First-principles data

rhombohedral graphitic carbon nitride | r²SCAN+rVV10 | calculated Kane energy parameter of the lowest vertical band-to-band transition 0.04 eV
TlY(CO3)2 (R-3, no. 148) | DFT (r2SCAN) | volume per atom 14.7 Å3/atom
CsRb2Ta(O2)4 (I-42m, no. 121) | DFT (r2SCAN) | electronic dielectric constant 2.67 | lowest zone-center optical phonon frequency 33 1/cm | frequency of the highest optical mode at the Γ point (LO–TO splitting included) 898 1/cm
NaGaSnO4 (P21/m) | DFT (r2SCAN) | formation energy from the elements -1.92 eV per atom
LiMoSe2 (P-1, no. 2) | DFT (r2SCAN) | volume per atom 17.7 Å3/atom
Na6ZrO5 (I4mm, no. 107) | DFT (r2SCAN) | ε_∞ (r2SCAN) 2.95
NaBa3S3Br (R3m, no. 160) | the Bethe-Salpeter equation (on r²SCAN's bands) | BSE binding energy of the lowest singlet exciton 0.419 eV | energy of the first bright exciton relative to the lowest singlet exciton 4 meV | total oscillator strength of the first bright excitonic transition 0.14 per nm³ | oscillator strength f of the lowest-energy bright exciton, maximized over light polarization 0.2 per nm³ | singlet–triplet energy gap ΔE_ST 22.8 meV
KSrBi (P4/nmm) | r²SCAN+rVV10 | lowest zone-center optical phonon frequency 33 1/cm | frequency of the highest optical mode at the Γ point (LO–TO splitting included) 136 1/cm | average polar-mode frequency ⟨ω⟩ 36 1/cm
LaIrS6 (R-3, no. 148) | hybrid DFT (HSE06) | calculated smallest direct band-gap energy E_g,dir 1.91 eV
CaPb3Te4 (Pm-3m, no. 221) | DFT (r2SCAN) | formation energy from the elements -0.85 eV per atom
Li3Cu4Se4 (C2/m, no. 12) | r²SCAN+rVV10 | energy width ΔE of the transparent range above the lowest plasmon resonance 0.00 eV | bandwidth of hyperbolic dispersion 0.83 eV | C* (CIE L*C*h) 3 | lightness L* 56 | a* value 0.00 | CIE 1976 colour parameter b* -3
Ag2HgGa2Te5 (Cm, no. 8) | HSE06+D3 | calculated energy band gap 0.45 eV
Au5Cd8 (I-43m, no. 217) | DFT (r2SCAN) | volume per atom 19.2 Å3/atom
uranyl metavanadate (UV2O8) (Pban, no. 50) | r²SCAN+rVV10 (remark: without LO-TO splitting) | highest phonon wavenumber at q = 0 (without LO–TO splitting) 981 1/cm
hafnium germanate (HfGeO4) (I41/amd, no. 141) | DFT (r2SCAN) | average electron effective mass 0.49 m_0
Th2N2Se (P-3m1, no. 164) | r²SCAN+rVV10 | formation energy from the elements -2.24 eV per atom
LaAcCl4F2 (P-6m2, no. 187) | r²SCAN+rVV10 | highest Γ-point phonon frequency without LO–TO splitting 353 1/cm | phonon frequency ω of the strongest Raman-active mode with 120 < ω < 400 cm⁻¹ 222 1/cm | absolute Raman efficiency of the dominant line in the 120–400 cm⁻¹ window 97.0 10⁻⁹ per cm and steradian | total Raman dS/dΩ (non-LO modes, 120–400 cm⁻¹) 173.0 10⁻⁹ per cm and steradian | Raman area ratio A_peak/A_total (strongest peak within 120–400 cm⁻¹ over full spectrum) 56 %
CuAuI2 (Pccm, no. 49) | DFT (r2SCAN) | electron effective mass for density of states calculations 0.23 m_0 | lightest principal electron mass 0.23 m_0 | electron effective mass in the heaviest direction 0.26 m_0 | energy of the next band above the CBM at the same k-point, relative to the CBM 0.54 eV | valence-band DOS effective mass 1.36 m_0 | lowest hole effective mass in any crystal direction 0.74 m_0
La2CoAlO6 (R-3, no. 148), no spin | r²SCAN+U | formation energy from the elements -3.13 eV per atom
CaNbB4 (P6/mmm, no. 191) | DFT (r2SCAN) | volume per atom 10.4 Å3/atom
NdZnPO (R-3m) | DFT (r2SCAN) (remark: 4f moments left out) | net spin moment 0.00 Bohr magnetons per atom; vs experiment: saturation moment per atom 0.42 μB (trigonal rhombohedral bilayer triangular lattice, single crystal, in a saturating field, magnetization)
DyTi2O5 (Pbam, no. 55) | DFT (r2SCAN) (remark: 4f levels left out) | calculated smallest direct band-gap energy E_g,dir 0.12 eV
HoCuSb2 (P4/nmm, no. 129) | r²SCAN+rVV10, from the Fermi surface | ⟨ħω_p⟩ 5.23 eV
ordered CuAs1.5P0.5 (P-1, no. 2) | hybrid DFT (HSE06) | calculated smallest direct band-gap energy E_g,dir 1.31 eV